| Compound | Symmetry | Case | Theory | Remark | Result | experiment |
|---|---|---|---|---|---|---|
| NiCuIn3 | P3m1 | - | GGA-PBE | - | density of electronic states g(E) within roughly 0.2 eV on either side of the Fermi level 0.266 states/eV per atom; free-carrier plasma energy averaged over all directions 5.438 eV; bare in-plane plasma frequency ω_p,ab 5.791 eV; ω_p ∥ c 4.654 eV; directionally averaged resistivity–mean free path product 15.77 10⁻¹⁶ Ω m²; resistivity–mean free path product in the basal plane 14.20 10⁻¹⁶ Ω m² | - |
| Se2 Zr1 | Fm-3m, No. 225 | - | GGA-PBE | - | volume 23.9 Å³ per atom | - |
| Ba3HfZr2O9 | P4/mmm | - | MACE-MPA-0 (machine-learned potential) | - | modulus of rigidity (Hill average) 89.05 GPa; VRH-averaged elastic modulus E 223.7 GPa; Poisson's ratio (Voigt–Reuss–Hill average) 0.256; speed of sound (longitudinal, polycrystalline) 6.384 km/s; transverse wave speed c_T in a polycrystalline solid 3.656 km/s; Debye temperature from elastic constants 487.8 K | - |
| C1 Cd1 O1 | I2_12_12_1, No. 24 | - | GGA-PBE | - | ΔH_f 0.27 eV per atom | - |
| WMo3S8 | Pmm2 | +2% biaxial strain in the (010) plane | GFN1-xTB (tight binding) | doubtful: it relaxed to a cell whose proportions differ from the given one's by over 8% | CBM effective mass 0.79 mₑ | - |
| Ge1 S1 | R3m, No. 160 | - | LDA | - | volume 18.8 Å³ per atom | Ge1 S1 (Pnma): volume = 20.54 Å³/atom (diffraction) |
| Al1 Cu1 Pt1 | Imm2, No. 44 | - | LDA (VWN) | - | density of electronic states g(E) within roughly 0.2 eV on either side of the Fermi level 0.297 states/eV per atom; Fermi-surface average of v_F 9.103 10⁵ m/s | - |
| ordered Sn0.5Ge0.5InO3 | R3, No. 146 | - | SevenNet-l3i5 (machine-learned potential) | - | ΔH_f -1.42 eV per atom | - |
| RuCo | R-3m | - | r²SCAN | doubtful: it includes the strain energy of another functional's geometry | ΔH_f 0.21 eV per atom | - |
| Mg6ZnSe7 | R-3m | - | r2SCAN+D3(BJ)-ATM | doubtful: it includes the strain energy of another functional's geometry | ΔH_f -1.34 eV per atom | - |
| Co1 Ge4 Ni1 Pd2 | Pm, No. 6 | -1% biaxial strain in the (001) plane | r2SCAN+rVV10 | - | density of electronic states g(E) within roughly 0.2 eV on either side of the Fermi level 0.295 states/eV per atom | - |
| As2 Ga2 In1 N1 | P3m1, No. 156 | - | LDA | - | lowest zone-center optical phonon frequency (negative if imaginary) 38.73 cm^-1 | - |
| Bi1 Mn1 Na1 | P4/nmm, No. 129 | -0.75% biaxial strain in the (110) plane | r²SCAN | - | directionally averaged hole effective mass (harmonic mean) 0.263 mₑ; maximum atom-resolved spin moment 4.185 Bohr magnetons; E(ε) − E(0) 0.504 meV/atom; mean in-plane stress (negative in compression) -0.423 GPa | unstrained Bi1 Mn1 Na1 (P4/nmm): ordered moment = 4.5 μB (powder, for Mn, 16 K, neutron diffraction) |
| B1 In1 N2 | C2/m, No. 12 | - | HSE06 | - | theoretical bandgap energy 1.03 eV | - |
| ordered GeSb2Se1.5Te2.5 | R3m, No. 160 | - | rev-vdW-DF2 | - | ΔH_f -0.16 eV per atom | - |
| Ba2 Nb1 O6 Sc1 | P4/mmm, No. 123 | - | GLLB-SC | - | CBM effective mass 0.59 mₑ | - |
| Co1 Ni1 Ru1 Si6 | P3m1, No. 156 | +1.5% biaxial strain in the (0001) plane | PET-OMat-S (machine-learned potential) | - | volume 14.0 Å³ per atom | - |
| zinc-blende InAs | F-43m | +3% biaxial strain in the (110) plane, other dimensions held | SevenNet-l3i5 (machine-learned potential) | - | E(ε) − E(0) 17.72 meV/atom; mean in-plane stress (negative in compression) 2.991 GPa | - |
| Pd | - | - | GGA-PBE | - | C44 69.25 GPa | C44 = 71.7 GPa (single crystal, 300 K, adiabatic) |
| Al1 Sb1 | - | - | r²SCAN | - | directionally averaged hole effective mass (harmonic mean) 0.204 mₑ | hole mass = 0.4 m_e (zincblende, 300 K) |
| O3 Sn1 Sr1 | Cmcm, No. 63 | - | GGA-PBE | without LO-TO splitting | highest phonon wavenumber at q = 0 (without LO–TO splitting) 624 cm^-1 | - |
| Ag1 Ir2 Ta1 | Fm-3m, No. 225 | - | PET-OMat-S (machine-learned potential) | - | C11 219.6 GPa; C12 252.0 GPa; C44 134.7 GPa | - |
| trigonal BaSi2 | - | at 1 GPa | GGA-PBEsol | - | density of electronic states g(E) within roughly 0.2 eV on either side of the Fermi level 0.378 states/eV per atom | - |
| Ge2 Ti1 | I4/mmm, No. 139 | - | r²SCAN | - | ΔH_f -0.21 eV per atom | - |
| ordered ScGa0.5Al0.5 | Cmmm, No. 65 | +1.6% biaxial strain in the (100) plane | GGA-PBE | - | volume 19.5 Å³ per atom | - |
| ordered Ge0.4Si0.6 | R3m, No. 160 | - | GGA-PBE | - | unit cell dimension a 3.942 Å; c-axis length 48.27 Å; mass density 3.521 g/cm^3; mean NN distance 2.398 Å; distance from germanium to the closest atom in its first coordination shell 2.416 Å; distance from Ge to its farthest first-shell neighbor 2.483 Å | - |
| Hf3TiO8 | C222 | - | LAK | - | volume 13.5 Å³ per atom | - |
| InGa2AlS6 | Cm | - | GGA-PBEsol | doubtful | directionally averaged hole effective mass (harmonic mean) 0.978 mₑ | - |
| β-GaSe | P63/mmc | -2.4% biaxial strain in the (0001) plane | PBE+D3(BJ) | - | directionally averaged hole effective mass (harmonic mean) 0.280 mₑ; E(ε) − E(0) 11.07 meV/atom; mean in-plane stress (negative in compression) -2.965 GPa | unstrained GaSe (hexagonal, P63/mmc): hole mass = 0.8 m_e (in the basal plane) |
| NbNi3 | Pmmn | +2.4% biaxial strain in the (010) plane | r²SCAN | - | distance from Ni to its farthest first-shell neighbor 2.729 Å; relative change in the (010) interplanar spacing -1.648 % | - |
| Al1 Re2 | I4/mmm, No. 139 | - | GGA-PBEsol | - | ΔH_f -0.26 eV per atom | - |
| Pd1 Ti1 Zn2 | P4/mmm, No. 123 | - | GGA-PBEsol | - | volume 14.4 Å³ per atom | - |